According to rev-vdW-DF2, romarchite (SnO) (initial space group P4/nmm) has a volume of 17.9 Å³/atom. Experiment gives SnO (P4/nmm) a volume of 17.48 Å³/atom (diffraction).
At the PBEsol level, Al1 O4 Ta1 (No. 115) (under an applied pressure of 6 GPa) shows a lattice constant a of 3.363 Å, a lattice constant c of 5.033 Å, a density of 7.930 g/cm³, a mean distance to the nearest neighbour of 1.903 Å, a shortest distance from O to its first shell of neighbours of 1.900 Å and a longest distance from O to its first shell of neighbours of 1.906 Å. In experiments on Al1 O4 Ta1 (alumotantite, Pbcn) at ambient pressure, the density is 7.47 g/cm³.
At the PBEsol level, KNaSe (Pnma) shows a volume of 27.4 Å³/atom. As measured, KNaSe (Pnma) has a volume of 28.00 Å³/atom (diffraction).
At the PBEsol level, As4 Mg7 Mn1 (No. 111) (under an applied pressure of 1 GPa) shows a density of states within about 0.4 eV of the Fermi level of 0.500 states/eV per atom, a spin polarisation near the Fermi level of -29.08 % and a largest spin moment on one atom of 3.150 μB.